Calculated properties

Ti3Zn2Ga [P4/mmm], +1.5% biaxial strain in the (001) plane
functional: GGA-PBEsol
N(E) within ~0.2 eV of E_F: 0.954 states/eV per atom
strain energy E_s: 2.842 meV/atom
mean in-plane normal stress in the tension-positive convention: 1.712 GPa

beta-PbO2 [P42/mnm], +0.75% uniaxial strain along [100]
functional: B3LYP
strain energy E_s: -0.203 meV/atom
uniaxial stress (+ tensile, − compressive): 0.169 GPa

Cu3 S2 Sb1 Te2 [Cmm2]
functional: r²SCAN+SOC
N(E) within ~0.2 eV of E_F: 0.240 states/eV per atom

TaPd [P4/mmm]
functional: r²SCAN+rVV10
in-plane ρλ product: 7.175 10⁻¹⁶ Ω m²
ρλ along the c-axis: 7.596 10⁻¹⁶ Ω m²

silver aluminate (AgAlO₂) [P6₃/mmc], +3.38% shear strain between [11-20] and [0001]
functional: GGA-PBEsol
strain energy E_s: 0.776 meV/atom
shear stress: 0.667 GPa

Al1 As1 Ga3 N3 [P3m1]
functional: MACE-MPA-0 (machine-learned potential)
remark: without LO-TO splitting
highest Γ-point phonon frequency: 611 cm⁻¹

vanadium molybdenum fluoride VMoF₆ [R3̄], +2.25% uniaxial strain along [11-20]
functional: HISS
average volume per atom: 14.5 Å³ per atom

yttrium cobalt nickel boride YCo₂NiB [P4/mmm]
functional: PET-OMat-S (machine-learned potential)
average volume per atom: 12.5 Å³ per atom

MgRh₂ intermetallic [Fd3̄m]
functional: OFR2
average volume per atom: 15.6 Å³ per atom

Cd4MgSe5 [R-3m], on the lattice of Ca4MgSe5
functional: HSE
calculated bandgap: 0.63 eV

ordered Al₁.₅Ga₀.₅O₃ [Cm]
functional: PET-OMAD-S (machine-learned potential)
average volume per atom: 9.8 Å³ per atom

sodium yttrium silver iodide Na₂YAgI₆ [R3]
functional: HSE
formation enthalpy: -1.36 eV per atom

GaS [Pnnm]
functional: r²SCAN
remark: without LO-TO splitting
highest Γ-point phonon frequency: 399 cm⁻¹
experimental value: GaS (layered hexagonal, P63/mmc): highest zone-centre phonon = 359 cm⁻¹ (Raman spectroscopy)

Ag₅Sn intermetallic [P6̄2m], +2% biaxial strain in the (0001) plane
functional: r²SCAN+D3(BJ)
remark: doubtful
strain energy E_s: 7.524 meV/atom

4H-Ag [P63/mmc], -1% biaxial strain in the (0001) plane
functional: r²SCAN
average volume per atom: 17.1 Å³ per atom
experimental value: unstrained Ag (P63/mmc): volume = 18.04 Å³/atom (diffraction)

Al4CO4 [Cmc21], +0.5% biaxial strain in the (001) plane
functional: GGA-PBEsol
static dielectric constant ε_0: 6.3

Sn7Si [R3m]
functional: DFT-LDA
formation enthalpy: 0.06 eV per atom

TaW₃Mo₄ intermetallic [Pmmm]
functional: rSCAN
N(E) within ~0.2 eV of E_F: 0.495 states/eV per atom

Pt₃Ag intermetallic [P4/mmm]
functional: r²SCAN+rVV10
formation enthalpy: 0.02 eV per atom

magnesium copper gallium telluride Mg₂CuGaTe₄ [I4̄2m]
functional: GGA-PBEsol
harmonic average of the effective mass of holes over crystal directions: 0.257 m₀
arithmetic mean of the Voigt and Reuss shear moduli: 16.26 GPa
E_VRH: 43.49 GPa
elastic stiffness coefficient c11: 57.13 GPa
elastic stiffness coefficient c12: 38.06 GPa

Ag5Cu [Pmmm]
functional: DFT-LDA
formation enthalpy: 0.06 eV per atom

Rh₄NiAu intermetallic [P4/mmm]
functional: DFT-LDA
remark: doubtful: it includes the strain energy of another functional's geometry
formation enthalpy: 0.12 eV per atom

Er₂CuAu intermetallic [Fm3̄m]
functional: r²SCAN
magnetic moment per atom: 1.42 μ_B/atom

CsK₂Au₃Bi₂ intermetallic [R3̄m]
functional: GGA-PBEsol
elastic stiffness coefficient c13: 14.54 GPa
elastic stiffness coefficient c33: 35.37 GPa
elastic stiffness coefficient c44: 14.43 GPa
VRH Poisson's ratio: 0.274
v_L (polycrystal): 2.102 km s⁻¹
polycrystalline shear wave velocity: 1.173 km s⁻¹

Ge2 Pd3 Pt1 Si2 [Amm2]
functional: HISS+SOC
calculated bandgap: 0.00 eV

hafnium platinum boride HfPt₃B [Pm3̄m]
functional: HSE
formation enthalpy: -0.56 eV per atom

SrAu3Ag2 [P6/mmm]
functional: GGA-PBEsol
electron-phonon resistivity at 300 K: 11.4 micro-ohm cm

Al2 Ga3 N1 P4 [R3m]
functional: LC-ωPBE
calculated minimum direct band gap: 5.032 eV

Pd₃FeAg₂ intermetallic [P4/mmm]
functional: DFT-LDA
remark: doubtful: it relaxed to a cell whose proportions differ from the given one's by over 8%
N(E) within ~0.2 eV of E_F: 0.623 states/eV per atom
spin polarization P close to the Fermi level: -47.02 %
maximum spin magnetic moment on a single atom: 2.878 μ_B

InB3P2Sb2 [P3m1]
functional: PET-OMat-S (machine-learned potential)
elastic stiffness coefficient c44: 54.34 GPa
VRH Poisson's ratio: 0.225
H_V (empirical estimate): 9.035 GPa
v_L (polycrystal): 5.741 km s⁻¹
polycrystalline shear wave velocity: 3.418 km s⁻¹
Debye temperature (elastic): 427.1 K

IrPt2Al2 [P-3m1], at 20 GPa
functional: WC
average volume per atom: 13.9 Å³ per atom

MgAl intermetallic [Pm3̄m]
functional: rSCAN
average volume per atom: 19.0 Å³ per atom